Computed values

Task: estimate the PBE+D3(BJ) result for TlGaS2 in P-6m2.
Answer: atomic volume 24.5 Å³ per atom

Task: estimate the GGA-PBE result for ordered Ge0.75Si0.25 in P-4m2.
Answer: atomic volume 23.0 Å³ per atom

Q: What does PET-OMAD-S (machine-learned potential) give for HfO2 in P42/nmc?
A: The minimum optical phonon frequency ω_min at the Γ point (imaginary modes negative) is 87.43 1/cm.

Q: What does PET-MAD-S 1.6 (machine-learned potential) give for B1 cesium fluoride (+1.5% biaxial strain in the (001) plane)?
A: The strain-induced change in total energy is 2.022 meV atom⁻¹ and the ⟨σ_∥⟩ (tension positive) is 0.753 GPa.

Q: What does SevenNet-0+D3(BJ) (machine-learned potential) give for Ta2SbVO10 in Pm?
A: The atomic volume is 12.1 Å³ per atom.

Q: What does GGA-PBE give for scheelite-type CaZnF4?
A: The formation enthalpy is -3.11 eV atom⁻¹.

Experimentally, IrSn2 (Fm-3m) has a volume of 21.22 Å³/atom (diffraction).
Task: estimate the r²SCAN result for IrSn2 in Fm-3m.
Answer: atomic volume 21.5 Å³ per atom

Task: estimate the r2SCAN+D3(BJ) result for AuCu3-type lanthanum tristannide (remark: doubtful: the k-mesh, or the interpolation on it, may be too coarse).
Answer: DOS within ~0.2 eV of E_F 0.563 states/eV per atom and avg. Fermi velocity v_F 6.540 10⁵ m/s

Q: What does GGA-PBEsol give for gallium dichloride (GaCl2) in Pnna?
A: The longest Cl–X distance (X = first-shell neighbor) is 2.192 Å.

Task: estimate the rev-vdW-DF2 result for WSSe in P3m1 (+2.4% biaxial strain in the (0001) plane, other dimensions held).
Answer: average electron effective mass 0.42 mₑ

Q: What does GGA-PBE give for Ta5Cr3Al2C6 in P3m1 (+3% biaxial strain in the (0001) plane, other dimensions held)?
A: The average nearest-neighbour interatomic distance is 2.258 Å, the min. Cr–1NN distance is 2.116 Å and the longest Cr–X distance (X = first-shell neighbor) is 2.209 Å.

Q: What does SevenNet-l3i5 (machine-learned potential) give for CoRu3Si8 in Pm-3m?
A: The formation enthalpy is -0.37 eV atom⁻¹.